First-principles data

Calculations on monoclinic Na₂ReF₇ [C2/c] with r²SCAN yield a maximum local spin magnetic moment μ_spin within a sphere of 0.98 μ_B.
With r2SCAN+rVV10, we obtain for trigonal Gd₂H₂ICl₃ [P3m1] a maximum local spin magnetic moment μ_spin within a sphere of 6.85 μ_B.
Calculations on NaFeAuI5 [C2/c] with r2SCAN+U+rVV10 yield a maximum local spin magnetic moment μ_spin within a sphere of 3.80 μ_B.
Calculations on monoclinic GaWMoO₆ [Pc] with r2SCAN+U yield a maximum local spin magnetic moment μ_spin within a sphere of 1.11 μ_B, an avg. spin splitting (VBM − 1 eV to VBM) of 0.034 eV, a mean spin splitting ⟨ΔEs⟩ of the empty bands (lowest 1 eV) of 0.083 eV and an energy by which the best altermagnetic configuration is favored over the best non-altermagnetic one of 10 meV per magnetic atom.
With r2SCAN+rVV10, we obtain for rhombohedral Na₃Sc₃NpSe₈ [R3̄m] a maximum local spin magnetic moment μ_spin within a sphere of 3.04 μ_B.
Calculations on hexagonal TiMn₂GaC₂ [P6₃/mmc] with r²SCAN yield a maximum local spin magnetic moment μ_spin within a sphere of 2.25 μ_B, an avg. spin splitting (VBM − 1 eV to VBM) of 0.016 eV, a mean spin splitting ⟨ΔEs⟩ of the empty bands (lowest 1 eV) of 0.014 eV, a highest degree of spin polarisation of an electric current of 0.0 % and an energy by which the best altermagnetic configuration is favored over the best non-altermagnetic one of 34 meV per magnetic atom.
With r²SCAN, we obtain for monoclinic Y₃CoPd [C2/m] a maximum local spin magnetic moment μ_spin within a sphere of 1.00 μ_B.
Calculations on AgPuRuO6 [C2/c] with r2SCAN+U yield a maximum local spin magnetic moment μ_spin within a sphere of 2.72 μ_B.
Calculations on YFe2Br8 [Cm] with r2SCAN+U+rVV10 yield a maximum local spin magnetic moment μ_spin within a sphere of 3.84 μ_B.
Calculations on hexagonal KNiCl₃ [P6₃/mmc] with r2SCAN+U yield a maximum local spin magnetic moment μ_spin within a sphere of 1.67 μ_B and an energy by which the best altermagnetic configuration is favored over the best non-altermagnetic one of -1.6 meV per magnetic atom.
Calculations on orthorhombic ordered Ti₃Ga₀.₂₅Al₀.₇₅ [Pmmm] with r²SCAN yield a maximum local spin magnetic moment μ_spin within a sphere of 0.66 μ_B.
With r²SCAN, we obtain for Sr2Cu3O2Se2 [I4/mmm] a maximum local spin magnetic moment μ_spin within a sphere of 0.41 μ_B. In the lab, Sr2Cu3O2Se2 (I4/mmm) shows an ordered moment of 0.39 μB (for Cu, 1.7 K, powder neutron diffraction).
Calculations on Hf6MnGa2 [P-62m] with r²SCAN yield a maximum local spin magnetic moment μ_spin within a sphere of 2.48 μ_B.
Calculations on tetragonal Ti₂MnPt₉ [P4/mmm] with r²SCAN yield a maximum local spin magnetic moment μ_spin within a sphere of 4.22 μ_B.
With r²SCAN, we obtain for tetragonal GdCr₄Al₈ [I4/mmm] a maximum local spin magnetic moment μ_spin within a sphere of 7.13 μ_B.
With r²SCAN, we obtain for V2NiRh9 [P4/mmm] a maximum local spin magnetic moment μ_spin within a sphere of 0.70 μ_B.
With r²SCAN, we obtain for tetragonal Sr₅Co₂N₄ [P4/ncc] a maximum local spin magnetic moment μ_spin within a sphere of 1.60 μ_B and an energy by which the best altermagnetic configuration is favored over the best non-altermagnetic one of -0.1 meV per magnetic atom.
With r²SCAN, we obtain for LaY2Al [P4/mmm] a maximum local spin magnetic moment μ_spin within a sphere of 0.27 μ_B.
With r²SCAN, we obtain for monoclinic MnPd₄Sn [C2/m] a maximum local spin magnetic moment μ_spin within a sphere of 4.17 μ_B.
Calculations on Zr4CoC2 [Cmcm] with r²SCAN yield a maximum local spin magnetic moment μ_spin within a sphere of 0.82 μ_B.
Calculations on monoclinic Ba₄ScPu₃O₁₂ [C2/m] with r2SCAN+U yield a maximum local spin magnetic moment μ_spin within a sphere of 3.49 μ_B.
With r2SCAN+U, we obtain for Cs2UOI5 [I4mm] a maximum local spin magnetic moment μ_spin within a sphere of 0.83 μ_B.
With r²SCAN, we obtain for orthorhombic Mn₅Sn [Cmmm] a maximum local spin magnetic moment μ_spin within a sphere of 4.06 μ_B.
Calculations on monoclinic Ni₂MnCl₆ [C2/m] with r2SCAN+U+rVV10 yield a maximum local spin magnetic moment μ_spin within a sphere of 4.47 μ_B.
With r²SCAN, we obtain for orthorhombic GdNiGa₄ [Cmcm] a maximum local spin magnetic moment μ_spin within a sphere of 7.07 μ_B.
With r²SCAN, we obtain for hexagonal Eu₂IrGa₃ [P6₃/mmc] a maximum local spin magnetic moment μ_spin within a sphere of 6.78 μ_B and an energy by which the best altermagnetic configuration is favored over the best non-altermagnetic one of -1.9 meV per magnetic atom.
With r²SCAN, we obtain for MnIrZn2 [Fm-3m] a maximum local spin magnetic moment μ_spin within a sphere of 3.85 μ_B.
With r2SCAN+U, we obtain for Mg14FeAlO16 [Pmmm] a maximum local spin magnetic moment μ_spin within a sphere of 2.60 μ_B.
Calculations on CsCoScSe3 [Cmcm] with r2SCAN+rVV10 yield a maximum local spin magnetic moment μ_spin within a sphere of 2.23 μ_B.
Calculations on cubic MnAl₂Te₄ [Fd3̄m] with r2SCAN+rVV10 yield a maximum local spin magnetic moment μ_spin within a sphere of 4.30 μ_B.
With r²SCAN, we obtain for KFePd3O8 [Cm] a maximum local spin magnetic moment μ_spin within a sphere of 3.69 μ_B.
Calculations on BaLaBiCuO5 [P4mm] with r2SCAN+U yield a maximum local spin magnetic moment μ_spin within a sphere of 0.59 μ_B.